First-principles data

spinel Sn3N4 (Fd-3m, No. 227)
functional: AFQMC on cohesion (with the RPA's size correction)
atomisation energy per atom calculated with AFQMC: 4.18 eV per atom
fraction of the cohesive energy due to electron correlation: 61 %

Sr2RuO3Br (Pmc21)
functional: r2SCAN+rVV10
formation energy: -1.94 eV per atom

A15 PbNb3 (Pm-3n, No. 223)
functional: DFT-r2SCAN
volume per atom: 19.2 A^3/atom
experiment: volume 18.96 Å³/atom (diffraction)

Mg4Dy (P2_1/m, No. 11), no spin
functional: DFT-PBE
remark: 4f levels left out
computed electronic band gap: 0.00 eV